[PET-OMAD-S (machine-learned potential)] orthorhombic zinc silicon nitride: V/N = 10.3 Å3/atom
[vdW-DF-cx] fluorite-type nickel disilicide: V/N = 13.4 Å3/atom; vs observed: volume = 13.17 Å³/atom (diffraction)
[PBEsol] YSc₂N₃ (I4/mmm, no. 139): V/N = 12.3 Å3/atom
[rVV10] SnCuO₂ (P4mm, no. 99): V/N = 16.2 Å3/atom
[PBE] ordered Ta₀.₅Nb₀.₅C (C2, no. 5): V/N = 12.2 Å3/atom
[PET-OMat-S (machine-learned potential)] NaMnH₄ (Cmmm, no. 65): V/N = 10.7 Å3/atom
[SevenNet-l3i5 (machine-learned potential)] ordered Hf₀.₅Zr₀.₅O₂ (C2/m, no. 12): V/N = 14.5 Å3/atom
[PET-OMat-S (machine-learned potential)] TlIn3S4 (I-42m): V/N = 26.6 Å3/atom
[PET-OMat-S (machine-learned potential)] RbKPtCl₆ (F4̄3m, no. 216): V/N = 28.7 Å3/atom
[PBE+D3(BJ)] MoW2S6 (Cm): V/N = 17.3 Å3/atom
[SevenNet-0 (machine-learned potential)] pyrite-type magnesium ditelluride (Pa3̄, no. 205): V/N = 30.1 Å3/atom; vs observed: volume = 28.89 Å³/atom (diffraction)
[MACE-MPA-0 (machine-learned potential)] ordered HfGe₀.₅Si₀.₅O₄ (I4̄m2, no. 119): V/N = 11.4 Å3/atom